Calculated properties

crystal, symmetry, system, observed, functional, remark, result
Co2GeSi, P21, +5.4% shear strain between [010] and [100], -, MACE-MPA-0 (machine-learned potential), -, strain energy 11.93 meV/atom; τ_shear 6.098 GPa
AlIn2P3, P3m1, -, -, GGA-PBEsol, -, c13 40.75 GPa; c33 138.0 GPa; c44 31.23 GPa; isotropic Poisson ratio (VRH) 0.288; empirically estimated Vickers hardness 5.399 GPa; longitudinal sound speed in the polycrystalline material 5.420 km/s
NbW3Se8, P-6m2, +3% biaxial strain in the (0001) plane, -, LAK, -, N(E) within ~0.4 eV of EF 0.215 states/eV per atom
F2GeN2Si, Cmmm, at 1.5 GPa, -, HSE06@PBE, -, calculated bandgap energy 2.77 eV
NbP2Ta, Pmm2, Pmm2 order with 12% unlike pairs, -, RPBE, doubtful: it includes the strain energy of another functional's geometry, energy per atom referenced to the Pmm2-ordered phase with 25% unlike pairs 0.416 meV/atom
S4SnV, -, "2D sheet, +2% uniaxial strain in its plane, at right angles to a shortest lattice vector", -, PET-OMat-S (machine-learned potential), -, "strain energy 3.018 meV/atom; in-plane uniaxial stress (+ tensile, − compressive) 1.298 N/m"
Ge3Si5Ti2Zr2, C2, -, -, GGA-PBE, -, calculated bandgap energy 0.00 eV
Pb3Ti2SnO9, P4/mmm, at 3 GPa, -, r²SCAN, -, lattice parameter a 3.974 Å; unit cell dimension c 11.87 Å; ρ 8.680 g/cm^3; mean nearest-neighbour distance 2.123 Å; smallest first-neighbour distance of lead 2.763 Å; longest Pb bond length in the first coordination shell 2.874 Å
InAlO3, R3c, "+4.5% biaxial strain in the (0001) plane, other dimensions held", -, PBE+D3, -, harmonic average of the effective mass of holes over crystal directions 2.743 m0
AgCo2Sn, Pmm2, -, -, MACE-MPA-0 (machine-learned potential), without LO-TO splitting, highest phonon wavenumber at q = 0 (without LO–TO splitting) 215 cm⁻¹
Ag2BiMn3O8, R-3m, -, -, PBE+U, -, highest spin magnetic moment among all atomic sites 3.620 Bohr magnetons
SbSe2, C2/c, -, -, LDA, doubtful: it relaxed to a cell whose proportions differ from the given one's by over 8%, N(E) within ~0.4 eV of EF 0.290 states/eV per atom
BrNbP, P-6m2, -1% biaxial strain in the (0001) plane, -, PBE+D3(BJ), -, lattice parameter a 3.327 Å; unit cell dimension c 24.30 Å; ρ 5.813 g/cm^3; mean nearest-neighbour distance 2.547 Å; smallest first-neighbour distance of niobium 2.438 Å; longest Nb bond length in the first coordination shell 2.681 Å
titanium(IV) oxide, P63/mmc, -, "TiO2 (rutile, P42/mnm): formation enthalpy -945 kJ/mol (298 K)", GGA-PBEsol, doubtful, formation energy from the elements -3.05 eV per atom
BrClCoH4O2, Cm, spins alternating (010) planes, -, AM05, doubtful: it includes the strain energy of another functional's geometry, relative energy (reference: run with ferromagnetic initial moments) -5.95 meV per Co atom
fluorite-type zirconium(II) hydride, -, -, ZrH2 (I4/mmm): volume 9.25 Å³/atom (diffraction), GGA-PBE, -, cell volume per atom 9.2 Å^3/atom
MgO2Sn, P21/m, -, -, PBE+D3(BJ), -, average electron effective mass 0.63 m0
C2SiTaTi2, P-6m2, -, -, LDA, -, cell volume per atom 11.8 Å^3/atom
Ag3Mg, Pm-3m, on the lattice of MgPd3, -, EAM (force field), -, bulk modulus B 159 GPa
PdNi3Ge2Si2, Pm, -, -, PET-OMat-S (machine-learned potential), -, cell volume per atom 13.7 Å^3/atom
Au6Cs4S5, P31m, -1.5% uniaxial strain along [11-20], -, GGA-PBEsol, -, calculated smallest direct gap 2.253 eV
CdSeSiTe2, R3m, -2.4% biaxial strain in the (0001) plane, -, LDA, -, cell volume per atom 24.3 Å^3/atom
AlGa4P5, Cm, -1% biaxial strain in the (001) plane, -, GGA-PBE, doubtful, average electron effective mass 0.33 m0
argutite (germanium(IV) oxide), -, started as Pnnm, -, GGA-PBEsol, -, E − E(Pbcn) -24.46 meV/atom
Mg2PbSeTe2, Cm, -, -, SevenNet-0 (machine-learned potential), -, cell volume per atom 35.0 Å^3/atom
cubic barium zirconium oxide, -, -, "smallest direct gap 5.3 eV (cubic perovskite, Gamma-Gamma)", GW (G₀W₀@LDA), -, calculated smallest direct gap 5.020 eV
Al2GaInO6, P-3m1, -, -, SevenNet-l3i5 (machine-learned potential), -, c44 109.9 GPa; isotropic Poisson ratio (VRH) 0.304; longitudinal sound speed in the polycrystalline material 7.627 km/s; polycrystalline transverse sound velocity 4.048 km/s; Debye temperature ΘD from the average sound velocity 613.7 K
Nb2S7SeW2, Pm, -, -, PBE+D3(BJ), -, formation energy from the elements -1.00 eV per atom
B2FeN3, R32, -, -, rev-vdW-DF2, -, total magnetic moment per atom 0.17 μB/atom
B1 rubidium bromide, -, -, "RbBr (Fm-3m): highest zone-centre phonon 88 cm⁻¹ (film, far-infrared transmission)", r²SCAN, without LO-TO splitting, highest phonon wavenumber at q = 0 (without LO–TO splitting) 88 cm⁻¹
HfK2MgO4, C2/m, -1% uniaxial strain along [001], -, GGA-PBE, -, calculated smallest direct gap 3.771 eV
cubic perovskite potassium zinc trifluoride, -, -1.6% uniaxial strain along [001], "unstrained KZnF3 (Pm-3m): electronic permittivity 2.17 (single crystal, infrared reflectivity at room temperature), refractive index 1.53 (at 589 nm)", r²SCAN, -, lowest Γ-point phonon frequency excluding acoustic modes (imaginary reported as negative) 133.8 cm⁻¹; ⟨ε∞⟩ 2.274; mean long-wavelength refractive index 1.508; birefringence (ne − no) -0.001